First-principles data

Calculations on ZnNa2GeO4 (P-3m1) with PET-OMat-S (machine-learned potential) yield a frequency of the lowest Γ-point optical mode (negative values denote imaginary frequencies) of -135.2 cm⁻¹.
Calculations on GeSnS3Se (P3m1) (on the lattice of ZrSnS3Se) with rVV10 yield an average nearest-neighbour interatomic distance of 2.610 angstrom and a mean bond length between the Ge site and its 6 nearest neighbours of 2.602 angstrom.
With DFT (PBEsol), we obtain for TaAsO (C2/m) an atomic volume of 20.1 A^3/atom.
With r2SCAN meta-GGA, we obtain for Sn2SiGe3 (P3m1) a density of states within about 0.2 eV of the Fermi energy of 0.029 states/eV per atom.
With r2SCAN meta-GGA, we obtain for AlGaNAs (P3m1) a density of states within about 0.2 eV of the Fermi energy of 0.119 states/eV per atom.
With DFT (PBE), we obtain for hexagonal close-packed elemental thallium ((0001) in-plane biaxial strain of +1%, no out-of-plane cell relaxation) a density of states within about 0.2 eV of the Fermi energy of 0.458 states/eV per atom, a mean Fermi velocity ⟨v_F⟩ of 10.26 10⁵ m/s, a strain energy per atom of 0.954 meV/atom and a direction-averaged in-plane stress σ_ip (positive for tension) of 0.547 GPa.
Calculations on AlB3N4 (Pmm2) (pressurized to 0.5 GPa) with DFT-LDA yield an atomic volume of 9.5 A^3/atom.
With PET-OMat-S (machine-learned potential), we obtain for BiPtDy (F-43m) (+0.5% equibiaxial strain in (001)) an atomic volume of 25.7 A^3/atom.
Calculations on SnC3O8 (C2) with DFT (PBEsol) yield a calculated E_g (direct) of 2.878 eV.
With MACE-MPA-0+D3(BJ) (machine-learned potential), we obtain for carbon dioxide (P6222) an atomic volume of 8.6 A^3/atom. In the lab, CO2 (Pa-3) shows a volume of 14.82 Å³/atom (150 K, diffraction).
Calculations on K5RbS6 (Amm2) with PET-OMAD-S (machine-learned potential) yield a bulk modulus B_0 of 20 GPa.
With PBE+D3(BJ), we obtain for ScLiS2 (P3m1) (+0.5% equibiaxial strain in (0001)) an atomic volume of 20.4 A^3/atom.
Calculations on In3P2Sb (P3m1) with DFT (PBEsol) yield a ρ_calc of 5.171 g/cc, an average nearest-neighbour interatomic distance of 2.605 angstrom, a unit-cell edge length a of 4.292 angstrom, a c-axis lattice parameter of 21.26 angstrom and a mean bond length between the P site and its 4 nearest neighbours of 2.586 angstrom.
With MACE-MPA-0+D3(BJ) (machine-learned potential), we obtain for PtHfS4 (P2/m) (uniaxial strain ∥ [001]: -0.8%) an atomic volume of 19.8 A^3/atom.
Calculations on elemental silicon (Ia-3) with TPSS yield a calculated bandgap of 0.00 eV. As measured, it has a band gap of 0.03 eV (far-infrared transmission).
With SCAN, we obtain for Nb5TaAs2P4 (Imm2) (uniaxial strain ∥ [001]: +1%) a density of states within about 0.4 eV of the Fermi energy of 0.233 states/eV per atom.
With DFT (PBEsol), we obtain for ordered AlP0.6As0.4 (R3m) (uniaxial strain ∥ [0001]: +1%) a calculated bandgap of 1.16 eV.
Calculations on a freestanding sheet of molybdenum(IV) selenide (in the MoS2 lattice) with DFT (PBE) yield an EA of 3.76 eV.
With DFT (PBE), we obtain for CdCaF4 (P4/mmm) a frequency of the lowest Γ-point optical mode (negative values denote imaginary frequencies) of 106.3 cm⁻¹, a direction-averaged optical dielectric constant of 2.506, a n_avg (long-wavelength limit, mean over directions) of 1.583 and a birefringence (n_e − n_o) of -0.003.
Calculations on copper antimony disulphide (Amm2) with DFT (PBEsol) yield a unit-cell edge length a of 3.502 angstrom, a b-axis lattice constant of 3.542 angstrom, a c-axis lattice parameter of 11.91 angstrom, a ρ_calc of 5.608 g/cc and an average nearest-neighbour interatomic distance of 2.457 angstrom. Measurements on CuSbS2 (orthorhombic, Pnma) find a density of 4.98 g/cm³.
With r2SCAN meta-GGA, we obtain for SnAl2MgO6 (R32) a calculated bandgap of 2.29 eV.
Calculations on L12 MnNi3 (Pm-3m) (-0.5% equibiaxial strain in (111)) with MEAM (force field) yield an atomic volume of 11.2 A^3/atom. When unstrained MnNi3 (Pm-3m) is measured, the volume is 11.60 Å³/atom (diffraction).
With LAK, we obtain for MgBaSe2 (R-3m) (pressurized to 6 GPa) a calculated E_g (direct) of 2.959 eV.
With rev-vdW-DF2, we obtain for ordered W0.25Mo0.75Te2 (Pmm2) (uniaxial strain ∥ [001]: +2%) a strain energy per atom of 3.513 meV/atom and a uniaxial stress (tension positive) of 2.240 GPa.
Calculations on pyrochlore lanthanum zirconium oxide (uniaxially strained by +4.5% along [001], zero transverse strain) with r2SCAN meta-GGA (remark: doubtful) yield an electron effective mass of 0.99 m₀.
Calculations on WMoSe4 (P-6m2) (+3% biaxial strain in the (0001) plane) with GFN1-xTB (tight binding) (remark: without LO-TO splitting) yield a top zone-centre optical mode of 291 cm⁻¹.
Calculations on GaScYN3 (Imm2) with DFT (PBE) yield a formation energy per atom of -1.16 eV per atom.
Calculations on zirconium disulphide (P21/c) with r2SCAN meta-GGA (remark: doubtful: it includes the strain energy of another functional's geometry) yield a structural energy difference relative to the Fm-3m form of -236.4 meV/atom.
With PBE0, we obtain for ordered Sn0.5Ge0.25Si0.25 (P-4m2) (uniaxial strain ∥ [110]: +1%) a calculated E_g (direct) of 1.174 eV.
With DFT (PBE), we obtain for Ca2RbCsI6 (P4/mmm) an electron effective mass of 0.49 m₀.
With DFT (PBEsol), we obtain for PdFeAs2Se2 (P21) (pressurized to 7.5 GPa) a calculated E_g (direct) of 0.574 eV.
Calculations on ordered MoSe0.75S1.25 (Cm) (-3.6% equibiaxial strain in (100)) with PET-OMat-S+D3(BJ) (machine-learned potential) yield an atomic volume of 17.3 A^3/atom.